Hf<sub>2</sub>TiWSi<sub>8</sub> in C222, +3.38% shear strain between [001] and [100] by DFT (PBE) => DOS within ~0.4 eV of E<sub>F</sub> 0.306 states/eV per atom, strain-induced change in total energy 5.914 meV per atom, σ<sub>shear</sub> 3.769 GPa
BiCl<sub>3</sub>, two-dimensional (2D) nanosheet, -1.2% biaxial strain in its plane by HSE06@PBE => ionization energy 8.3 eV
ordered In<sub>0.25</sub>Ga<sub>0.75</sub>N in P3m1, +1% biaxial strain in the (0001) plane by DFT-LDA => mean atomic volume 12 Å³ per atom
TiS<sub>2</sub> in P-3m1, -1.5% biaxial strain in the (0001) plane by GFN1-xTB (tight binding) (remark: doubtful: it relaxed to a cell whose proportions differ from the given one's by over 8%) => computed band gap 0.0 eV; vs observed: unstrained TiS2 (C6 (CdI2 type), P-3m1): optical gap = 0.7 eV (298 K, near-stoichiometric, slightly Ti-rich)
BN in P-6m2 by rev-vdW-DF2 (remark: doubtful) => direction-averaged hole mass m<sub>h</sub> (harmonic mean) 0.919 m₀
Ba<sub>3</sub>W<sub>2</sub>O<sub>9</sub> in R-3c, +0.75% shear strain between [1-100] and [0001] by DFT-LDA => direction-averaged hole mass m<sub>h</sub> (harmonic mean) 3.362 m₀, strain-induced change in total energy 0.047 meV per atom, σ<sub>shear</sub> 0.156 GPa
KLaZr<sub>2</sub>O<sub>6</sub> in P4/mmm by PBEsol+U => single-crystal elastic constant C33 346.8 GPa, single-crystal elastic constant C44 68.28 GPa, Voigt-Reuss-Hill Poisson ratio ν<sub>VRH</sub> 0.279, polycrystalline longitudinal sound velocity 7.190 km/s, polycrystalline shear wave velocity 3.979 km/s, Debye characteristic temperature from elastic data 548.9 K
Li<sub>3</sub>Zn in Fm-3m by revPBE+D3(BJ) => wavenumber of the lowest-lying optical phonon at the Brillouin zone centre (negative if imaginary) 228.3 cm⁻¹
GeSSe, two-dimensional (2D) nanosheet by HSE06@PBE => computed smallest valence-to-conduction band gap at the same k-point 1.399 eV
ZrNi<sub>6</sub>Si<sub>6</sub> in P6/mmm by GFN1-xTB (tight binding) => wavenumber of the lowest-lying optical phonon at the Brillouin zone centre (negative if imaginary) -109.2 cm⁻¹
ordered PbS<sub>0.5</sub>Se<sub>0.5</sub> in P2/m, -1% biaxial strain in the (010) plane by HSE06 hybrid DFT => computed band gap 0.6 eV; vs observed: unstrained PbS0.5Se0.5 (alloy, Fm-3m): band gap = 0.33 eV (300 K)
L11 PtCu in R-3m, +2% uniaxial strain along [0001] by DFT-LDA => mean atomic volume 13 Å³ per atom
HfSnS<sub>4</sub> in Imma, -2.25% biaxial strain in the (010) plane by DFT (PBE) => mean atomic volume 23 Å³ per atom
tetragonal PbTiO<sub>3</sub> by GW (G0W0 from PBE) => computed band gap 3.5 eV
La<sub>2</sub>SnN<sub>2</sub>S<sub>2</sub> in P-6m2, at 1 GPa by DFT (PBE) => mean atomic volume 21 Å³ per atom
V<sub>5</sub>B<sub>2</sub>Si T2 phase, +3% uniaxial strain along [110], other dimensions held by DFT (PBEsol) => DOS within ~0.4 eV of E<sub>F</sub> 0.502 states/eV per atom, strain-induced change in total energy 13.56 meV per atom, σ<sub>uniaxial</sub> (tensile > 0) 12.93 GPa
Li<sub>4</sub>AgCl<sub>5</sub> in I4/mmm by DFT (PBE) => mean atomic volume 19 Å³ per atom
Zr2TiSe6 in P-3m1 by DFT (PBE) => E<sub>f</sub> -0.9 eV/atom
Pb<sub>4</sub>Zn<sub>2</sub>SeTe<sub>5</sub> in Pm, +1% uniaxial strain along [100] by DFT (PBE) (remark: doubtful) => direction-averaged hole mass m<sub>h</sub> (harmonic mean) 0.363 m₀
Ti3Mo3Co7 in R3m by DFT-LDA => E<sub>f</sub> -0.3 eV/atom
KLiTa<sub>2</sub>O<sub>6</sub> in R3 by DFT (PBE) => electron effective mass 0.97 m₀
SnSi<sub>2</sub>O<sub>6</sub> in C2, on the lattice of Si2GeO6 by PBE+U => computed smallest valence-to-conduction band gap at the same k-point 3.506 eV
CdNi3O4 in Pm-3m by PW91 => magnetic moment per atom 0.7 μB/atom
HfSnC<sub>2</sub> in Cm, +4.5% shear strain between [010] and [001] by HSE06@PBE => computed band gap 2.6 eV
Cs2HgTe in Fm-3m by PBE+D3(BJ) => wavenumber of the lowest-lying optical phonon at the Brillouin zone centre (negative if imaginary) 33.54 cm⁻¹, average electronic part of the relative permittivity 6.265, directionally averaged long-wavelength refractive index 2.503, linear birefringence (e-ray index minus o-ray index) 0.000
ordered Sn<sub>0.5</sub>Si<sub>0.5</sub>O<sub>2</sub> in P-42<sub>1</sub>m, on the lattice of SnGeO4 by r2SCAN meta-GGA => bulk modulus B<sub>0</sub> 150 GPa
In<sub>3</sub>P<sub>2</sub>As in I-4m2 by GW (G0W0 from PBE) => computed smallest valence-to-conduction band gap at the same k-point 0.788 eV
rhombohedral CrBr<sub>3</sub>, -0.5% uniaxial strain along [1-100] by WC => magnetic moment per atom 0.8 μB/atom; vs observed: unstrained CrBr3 (R-3): saturation moment per atom = 0.75 μB
NaLiTaNbO6 in C2, +2% biaxial strain in the (100) plane, other dimensions held by DFT (PBE) => avg. NN distance r<sub>NN</sub> 2.010 Å, shortest center-to-vertex distance in the Na coordination polyhedron 2.381 Å, d<sub>max</sub> from Na to its first coordination shell 2.501 Å
ordered Si<sub>0.5</sub>Sn<sub>0.5</sub> in R3m, -3% biaxial strain in the (0001) plane by DFT (PBEsol) => lattice parameter a 4.111 Å, c-axis length 73.76 Å, density 4.742 g/cc, avg. NN distance r<sub>NN</sub> 2.547 Å, shortest center-to-vertex distance in the Sn coordination polyhedron 2.547 Å, d<sub>max</sub> from Sn to its first coordination shell 2.597 Å
CuAu-ordered InGaSb2 in P-4m2 by DFT-LDA => bulk modulus B<sub>0</sub> 50 GPa
AgScF<sub>4</sub> in R-3m by rSCAN => mean atomic volume 13 Å³ per atom